DFT results

[r²SCAN] hexagonal TiMnSn4 [P6_222, No. 180]: atomic volume = 22 Å3/atom
[r²SCAN] orthorhombic Ni5GaAs2 [Immm, No. 71]: atomic volume = 13 Å3/atom
[r²SCAN] Zn(N3)2 [C2]: atomic volume = 14 Å3/atom
[r²SCAN] cubic Ta3Pt [Pm-3n, No. 223]: atomic volume = 17 Å3/atom
[r²SCAN] monoclinic hexaindium heptasulfide (In6S7) [P2_1/m, No. 11]: atomic volume = 23 Å3/atom; vs expt.: volume 22.86 Å³/atom (diffraction)
[r2SCAN+rVV10] orthorhombic barium difluoride: atomic volume = 18 Å3/atom; vs expt.: BaF2 (Fm-3m): volume 19.86 Å³/atom (diffraction)
[r²SCAN] hexagonal Np2Ni3Si [P6_3/mmc, No. 194]: atomic volume = 15 Å3/atom
[r2SCAN+rVV10] orthorhombic ThSc3Sb4 [Cmmm, No. 65]: atomic volume = 27 Å3/atom
[r2SCANh] monoclinic ScAl15Si8Se8 [C2, No. 5]: atomic volume = 24 Å3/atom
[r²SCAN] tetragonal V16N [P4/mmm, No. 123], non-spin-polarized: atomic volume = 13 Å3/atom
[GGA-PBEsol] CoPd3Si8 [Pm-3m]: atomic volume = 15 Å3/atom
[r²SCAN] monoclinic Ti5NbC6 [C2/m, No. 12]: atomic volume = 10 Å3/atom
[r2SCAN+rVV10] wolframite-type manganese(II) molybdate: atomic volume = 11 Å3/atom; vs expt.: MnMoO4 (C2/m): volume 14.23 Å³/atom (diffraction)
[r²SCAN] triclinic NaAg7Cd4Ge4S16 [P1, No. 1]: atomic volume = 23 Å3/atom
[B3LYP] monoclinic Zn16Ga8PO16N7 [Pm, No. 6]: atomic volume = 12 Å3/atom
[r2SCAN+rVV10] rhombohedral NaSbTe2 [R-3m, No. 166]: atomic volume = 31 Å3/atom